{"compound": "stishovite (silica)", "system": "neutral O monovacancy, 24-atom cell, O-rich growth conditions", "method": "PBEsol", "remark": "doubtful: it includes the strain energy of another functional's geometry", "defect formation energy [eV]": 6.57}
{"compound": "KLi2PS4", "space_group": "I-42m", "system": "(100) surface, 16.3 Å film", "method": "PBEsol", "calculated Eg^dir [eV]": 2.382}
{"compound": "wurtzite aluminum phosphide", "system": "(10-10) surface, 16.7 Å thick layer", "method": "HSE06@PBE", "ionization potential [eV]": 6.11}
{"compound": "orthorhombic PtSn4", "space_group": "Ccce, #68", "system": "(001) surface, 12.8 Å thick layer", "measured": "PtSn4 (orthorhombic PtSn4, Ccce): work function = 4.7 eV (film, (010) face, photoemission secondary electron cut-off)", "method": "r2SCAN", "workfunction [eV]": 4.38}